Formula & Space group & System & Functional & Remark & Result & expt. \\
\hline
MnAsTe2 & R-3m & 4 + 4 superlattice & DFT (PBEsol) & - & mass per unit volume 6.806 g/cc; avg. NN distance r_NN 2.812 Å; a 3.976 Å; c lattice constant 82.37 Å; mean nearest-neighbour (NN) distance of arsenic for a coordination number of 6 2.944 Å; mean nearest-neighbour (NN) distance of manganese for a coordination number of 6 2.794 Å & - \\
tetragonal Ca2ZrSiO6 & P4/mmm & 1:1 superlattice & HSE06 hybrid DFT & - & theoretical energy gap 5.21 eV & - \\
orthorhombic ordered Ta0.5Nb0.5N & Pmma & 3:3 superlattice & r2SCAN-L & - & theoretical energy gap 0.00 eV & - \\
monoclinic ordered Mo0.5W0.5Pt2Co & C2/m & 2:2 superlattice & DFT (PBEsol) & - & magnetization M 0.14 Bohr magnetons per atom & - \\
CuAu-type CuInSe2 & - & - & DFT (PBEsol) & - & elastic stiffness coefficient c44 31.29 GPa; VRH Poisson's ratio 0.342; polycrystalline P-wave velocity 4.018 km/s; v_t (polycrystal) 1.971 km/s; θ_D from the mean sound velocity 228.2 K & CuInSe2 (I-42d): Poisson's ratio = 0.35 (polycrystal, 295 K, from pulse-echo speeds of sound), longitudinal speed of sound = 4.143 km/s (polycrystal, 295 K, ultrasonic pulse-echo), transverse speed of sound = 1.982 km/s (polycrystal, 295 K, ultrasonic pulse-echo), Debye temperature = 222 K (limit T to 0 K) \\
Y2SnGe & Amm2 & 1 + 1 superlattice & r2SCAN+D3(BJ) & - & theoretical energy gap 0.00 eV & - \\
tetragonal Al2Te3 & I4_1md & - & PBE0 & - & theoretical energy gap 3.10 eV & Al2Te3 (phase not stated): band gap = 2.5 eV \\
tetragonal ZrRu2SiGe & P4/mmm & 1:1 superlattice & r2SCAN meta-GGA & doubtful: the k-mesh, or the interpolation on it, may be too coarse & DOS within ~0.4 eV of E_F 0.420 states/eV per atom & - \\
tetragonal Zr3CuAuIn & P4/mmm & 1:1 superlattice & r2SCAN meta-GGA & - & ΔE_f -0.35 eV atom⁻¹ & - \\
orthorhombic ZrHfCrSe & Pmma & 2:2 superlattice & HSE06 hybrid DFT & - & DOS within ~0.4 eV of E_F 0.471 states/eV per atom; spin polarisation in the vicinity of the Fermi level 6.14 %; maximum site-projected spin moment 3.818 μ_B & - \\
cubic MgZnC & F-43m & 1:1 superlattice & DFT-LDA & - & bulk modulus K 131 GPa & - \\
tetragonal Co2Ir2Rh & P4/m & 1:1 superlattice & WC & - & DOS within ~0.4 eV of E_F 1.426 states/eV per atom; spin polarisation in the vicinity of the Fermi level -3.11 %; maximum site-projected spin moment 1.236 μ_B & - \\
rhombohedral TaCoNiAl & R-3m & 2:2 superlattice & PBEsol+SOC & - & DOS within ~0.4 eV of E_F 0.756 states/eV per atom; maximum site-projected spin moment 0.503 μ_B; maximum on-site orbital magnetic moment (absolute value) 0.028 μ_B & - \\
triclinic ordered HfZr0.5Ti0.5CSi & P1 & 2:2 superlattice & SevenNet-l3i5 (machine-learned potential) & - & atomic volume 14.7 Å³ per atom & - \\
monoclinic Sc3Hf & P2_1/m & - & TM & doubtful: it includes the strain energy of another functional's geometry & ΔE_f 0.02 eV atom⁻¹ & - \\
hexagonal MnCrS4 & P-6m2 & 1:1 superlattice & rev-vdW-DF2 & - & ΔE_f -0.73 eV atom⁻¹ & - \\